First-principles data

Q: What does r2SCAN give for AgMg2Y (Cmcm) (remark: metallic, and in good metals electrons carry most of the heat)?
A: The Pugh's ratio B/G is 3.00, the longitudinal speed of sound is 4.27 km s⁻¹, the transverse sound velocity is 2.05 km s⁻¹, the mean sound velocity vm is 2.30 km s⁻¹, the Debye temperature is 240 K and the minimum lattice thermal conductivity is 0.57 W/(m K).

Task: estimate the r2SCAN result for Ni9TiZn2 (P4/mmm) (remark: metallic, and in good metals electrons carry most of the heat).
Answer: Pugh's ratio B/G 2.20, longitudinal speed of sound 6.05 km s⁻¹, transverse sound velocity 3.22 km s⁻¹, mean sound velocity vm 3.59 km s⁻¹, Debye temperature 479 K and minimum lattice thermal conductivity 1.4 W/(m K)

Q: What does r2SCAN give for Rh4RuY5 (P4/mmm) (remark: metallic, and in good metals electrons carry most of the heat)?
A: The Pugh's ratio B/G is 2.73, the longitudinal speed of sound is 4.68 km s⁻¹, the transverse sound velocity is 2.32 km s⁻¹, the mean sound velocity vm is 2.60 km s⁻¹, the Debye temperature is 286 K and the minimum lattice thermal conductivity is 0.71 W/(m K).

Task: estimate the r2SCAN result for BaFeMoP2 (I-4m2) (remark: metallic, and in good metals electrons carry most of the heat).
Answer: Pugh's ratio B/G 2.02, longitudinal speed of sound 4.91 km s⁻¹, transverse sound velocity 2.68 km s⁻¹, mean sound velocity vm 2.99 km s⁻¹, Debye temperature 328 K and minimum lattice thermal conductivity 0.77 W/(m K)

Task: estimate the r2SCAN result for Ba3Sc2HfO9 (P-3m1) (remark: metallic, and in good metals electrons carry most of the heat).
Answer: Pugh's ratio B/G 1.96, longitudinal speed of sound 6.10 km s⁻¹, transverse sound velocity 3.36 km s⁻¹, mean sound velocity vm 3.74 km s⁻¹, Debye temperature 456 K and minimum lattice thermal conductivity 1.2 W/(m K)

Q: What does r2SCAN give for Mn2RhSe4 (C2/m) (remark: metallic, and in good metals electrons carry most of the heat)?
A: The Pugh's ratio B/G is 3.03, the longitudinal speed of sound is 4.09 km s⁻¹, the transverse sound velocity is 1.96 km s⁻¹, the mean sound velocity vm is 2.20 km s⁻¹, the Debye temperature is 244 K and the minimum lattice thermal conductivity is 0.62 W/(m K).

Task: estimate the r2SCAN result for Sr2Pd6SnB (R-3m) (remark: metallic, and in good metals electrons carry most of the heat).
Answer: Pugh's ratio B/G 2.80, longitudinal speed of sound 4.22 km s⁻¹, transverse sound velocity 2.08 km s⁻¹, mean sound velocity vm 2.33 km s⁻¹, Debye temperature 258 K and minimum lattice thermal conductivity 0.64 W/(m K)

Q: What does r2SCAN give for In5PtY (P4/mmm) (remark: metallic, and in good metals electrons carry most of the heat)?
A: The Pugh's ratio B/G is 2.61, the longitudinal speed of sound is 3.63 km s⁻¹, the transverse sound velocity is 1.83 km s⁻¹, the mean sound velocity vm is 2.05 km s⁻¹, the Debye temperature is 214 K and the minimum lattice thermal conductivity is 0.50 W/(m K).

Task: estimate the r2SCAN result for ThPt2B2C (I4/mmm) (remark: metallic, and in good metals electrons carry most of the heat).
Answer: Pugh's ratio B/G 2.28, longitudinal speed of sound 5.17 km s⁻¹, transverse sound velocity 2.72 km s⁻¹, mean sound velocity vm 3.04 km s⁻¹, Debye temperature 382 K and minimum lattice thermal conductivity 1.1 W/(m K)
Experiment gives ThPt2B2C (I4/mmm) a Debye temperature of 330 K (calorimetric, low-temperature normal-state specific heat).

Task: estimate the r²SCAN+rVV10 result for As4Mg2Sr3 (C2/m).
Answer: Pugh's ratio B/G 1.55, longitudinal speed of sound 4.59 km s⁻¹, transverse sound velocity 2.70 km s⁻¹, mean sound velocity vm 3.00 km s⁻¹, Debye temperature 300 K and minimum lattice thermal conductivity 0.63 W/(m K)

Task: estimate the r2SCAN result for GdIrSi (Pnma) (remark: metallic, and in good metals electrons carry most of the heat).
Answer: Pugh's ratio B/G 2.10, longitudinal speed of sound 4.48 km s⁻¹, transverse sound velocity 2.42 km s⁻¹, mean sound velocity vm 2.70 km s⁻¹, Debye temperature 306 K and minimum lattice thermal conductivity 0.75 W/(m K)

Task: estimate the r2SCAN result for Dy2O3 (R-3c).
Answer: Pugh's ratio B/G 2.28, longitudinal speed of sound 5.34 km s⁻¹, transverse sound velocity 2.81 km s⁻¹, mean sound velocity vm 3.14 km s⁻¹, Debye temperature 384 K and minimum lattice thermal conductivity 1.0 W/(m K)
Measurements on Dy2O3 (Mn2O3 type, Ia-3) find a longitudinal speed of sound of 5.382 km/s (polycrystal, 298 K, resonance), a transverse speed of sound of 2.809 km/s (polycrystal, 298 K, resonance) and a Debye temperature of 377.9 K (polycrystal, 298 K, from elastic constants).

Q: What does r2SCAN give for BeCrS7Y3 (P6_3)?
A: The Pugh's ratio B/G is 1.42, the longitudinal speed of sound is 5.47 km s⁻¹, the transverse sound velocity is 3.30 km s⁻¹, the mean sound velocity vm is 3.65 km s⁻¹, the Debye temperature is 400 K and the minimum lattice thermal conductivity is 0.91 W/(m K).

Q: What does r2SCAN give for CeNiC2 (Amm2) (remark: metallic, and in good metals electrons carry most of the heat)?
A: The Pugh's ratio B/G is 1.64, the longitudinal speed of sound is 6.02 km s⁻¹, the transverse sound velocity is 3.49 km s⁻¹, the mean sound velocity vm is 3.87 km s⁻¹, the Debye temperature is 488 K and the minimum lattice thermal conductivity is 1.3 W/(m K).

Task: estimate the r2SCAN result for Al3Rh4Zn (Pmmm) (remark: metallic, and in good metals electrons carry most of the heat).
Answer: Pugh's ratio B/G 1.85, longitudinal speed of sound 6.43 km s⁻¹, transverse sound velocity 3.60 km s⁻¹, mean sound velocity vm 4.01 km s⁻¹, Debye temperature 505 K and minimum lattice thermal conductivity 1.4 W/(m K)

Q: What does r²SCAN+rVV10 give for CsPt2Te3 (R-3m)?
A: The Pugh's ratio B/G is 1.81, the longitudinal speed of sound is 2.48 km s⁻¹, the transverse sound velocity is 1.40 km s⁻¹, the mean sound velocity vm is 1.55 km s⁻¹, the Debye temperature is 145 K and the minimum lattice thermal conductivity is 0.29 W/(m K).

Task: estimate the r²SCAN+rVV10 result for Mg8InBi6 (R-3) (remark: metallic, and in good metals electrons carry most of the heat).
Answer: Pugh's ratio B/G 2.52, longitudinal speed of sound 3.18 km s⁻¹, transverse sound velocity 1.62 km s⁻¹, mean sound velocity vm 1.82 km s⁻¹, Debye temperature 178 K and minimum lattice thermal conductivity 0.39 W/(m K)

Task: estimate the r2SCAN result for C8Rb (Fddd) (remark: metallic, and in good metals electrons carry most of the heat).
Answer: Pugh's ratio B/G 1.43, longitudinal speed of sound 8.98 km s⁻¹, transverse sound velocity 5.40 km s⁻¹, mean sound velocity vm 5.97 km s⁻¹, Debye temperature 750 K and minimum lattice thermal conductivity 2.0 W/(m K)
Experimentally, it has a Debye temperature of 361.9 K (calorimetric, low-temperature calorimetry).

Task: estimate the r²SCAN+rVV10 result for BaGe2La2S8 (Cc).
Answer: Pugh's ratio B/G 2.90, longitudinal speed of sound 3.89 km s⁻¹, transverse sound velocity 1.89 km s⁻¹, mean sound velocity vm 2.12 km s⁻¹, Debye temperature 214 K and minimum lattice thermal conductivity 0.49 W/(m K)

Q: What does r²SCAN+U give for CaMnO8S2 (P-3m1)?
A: The Pugh's ratio B/G is 2.69, the longitudinal speed of sound is 6.27 km s⁻¹, the transverse sound velocity is 3.12 km s⁻¹, the mean sound velocity vm is 3.51 km s⁻¹, the Debye temperature is 444 K and the minimum lattice thermal conductivity is 1.3 W/(m K).

Task: estimate the r2SCAN result for BaZn2F6 (C2/m).
Answer: Pugh's ratio B/G 2.76, longitudinal speed of sound 4.31 km s⁻¹, transverse sound velocity 2.13 km s⁻¹, mean sound velocity vm 2.39 km s⁻¹, Debye temperature 283 K and minimum lattice thermal conductivity 0.75 W/(m K)

Task: estimate the r2SCAN result for AlInMnS4 (Imma).
Answer: Pugh's ratio B/G 2.24, longitudinal speed of sound 5.94 km s⁻¹, transverse sound velocity 3.15 km s⁻¹, mean sound velocity vm 3.52 km s⁻¹, Debye temperature 384 K and minimum lattice thermal conductivity 0.91 W/(m K)

Q: What does r2SCAN give for Cr2MnV3 (P4/mmm) (remark: metallic, and in good metals electrons carry most of the heat)?
A: The Pugh's ratio B/G is 1.75, the longitudinal speed of sound is 5.47 km s⁻¹, the transverse sound velocity is 3.12 km s⁻¹, the mean sound velocity vm is 3.46 km s⁻¹, the Debye temperature is 442 K and the minimum lattice thermal conductivity is 1.2 W/(m K).

Task: estimate the r²SCAN+rVV10 result for Bi3InS6 (Cmc2_1).
Answer: Pugh's ratio B/G 3.01, longitudinal speed of sound 3.64 km s⁻¹, transverse sound velocity 1.75 km s⁻¹, mean sound velocity vm 1.97 km s⁻¹, Debye temperature 200 K and minimum lattice thermal conductivity 0.46 W/(m K)